- V2Mn3Au (space group P6_3/mmc), same cell size and shape as Nb2Mn3Au: MACE-MPA-0 (machine-learned potential) elastic tensor component C44 24.41 GPa, Poisson's ratio from the Hill-averaged bulk and shear moduli 0.297, longitudinal acoustic velocity (polycrystalline average) 3.424 km s⁻¹, polycrystalline transverse sound velocity 1.838 km s⁻¹, elastic Debye temperature θD 250.2 K
- Cu (space group Fm-3m): optB88-vdW elastic tensor component C44 89.85 GPa, Poisson's ratio from the Hill-averaged bulk and shear moduli 0.338, longitudinal acoustic velocity (polycrystalline average) 5.143 km s⁻¹, polycrystalline transverse sound velocity 2.543 km s⁻¹, elastic Debye temperature θD 373.4 K; vs expt.: C44 = 75.42 GPa (295 K, reviewed average of published adiabatic measurements), Poisson's ratio = 0.33 (fcc, polycrystal), longitudinal speed of sound = 5010 m/s (298 K, rolled), transverse speed of sound = 2325 m/s (293 K), Debye temperature = 315 K (3-layer polytype, calorimetric, fitted where Cm = half of 3R)
- CuAlO2 (space group R3m): rigid-ion Morse (force field) elastic tensor component C44 36.78 GPa, Poisson's ratio from the Hill-averaged bulk and shear moduli 0.396, longitudinal acoustic velocity (polycrystalline average) 6.993 km s⁻¹, polycrystalline transverse sound velocity 2.902 km s⁻¹, elastic Debye temperature θD 464.0 K
- CdInBiTe (space group R3m): LDA elastic tensor component C44 14.43 GPa, Poisson's ratio from the Hill-averaged bulk and shear moduli 0.341, longitudinal acoustic velocity (polycrystalline average) 3.144 km s⁻¹, polycrystalline transverse sound velocity 1.544 km s⁻¹, elastic Debye temperature θD 158.1 K
- Cu12Si5 (space group R32): PET-OMat-S (machine-learned potential) elastic tensor component C44 13.54 GPa, Poisson's ratio from the Hill-averaged bulk and shear moduli 0.392, longitudinal acoustic velocity (polycrystalline average) 4.911 km s⁻¹, polycrystalline transverse sound velocity 2.068 km s⁻¹, elastic Debye temperature θD 301.2 K
- SrCuSeF (space group P4/nmm): PET-MAD-S 1.6 (machine-learned potential) elastic tensor component C44 35.93 GPa, Poisson's ratio from the Hill-averaged bulk and shear moduli 0.295, longitudinal acoustic velocity (polycrystalline average) 4.344 km s⁻¹, polycrystalline transverse sound velocity 2.343 km s⁻¹, elastic Debye temperature θD 296.1 K
- La3Cu2 (space group I4/mmm): SevenNet-l3i5 (machine-learned potential) (remark: doubtful: it relaxed to a cell whose proportions differ from the given one's by over 8%) elastic tensor component C44 10.70 GPa, Poisson's ratio from the Hill-averaged bulk and shear moduli 0.370, longitudinal acoustic velocity (polycrystalline average) 2.977 km s⁻¹, polycrystalline transverse sound velocity 1.351 km s⁻¹, elastic Debye temperature θD 150.7 K
- ordered MnIr2Ga0.5Al0.5 (space group P4/mmm): MACE-MPA-0 (machine-learned potential) elastic tensor component C44 137.3 GPa, Poisson's ratio from the Hill-averaged bulk and shear moduli 0.356, longitudinal acoustic velocity (polycrystalline average) 4.884 km s⁻¹, polycrystalline transverse sound velocity 2.309 km s⁻¹, elastic Debye temperature θD 321.3 K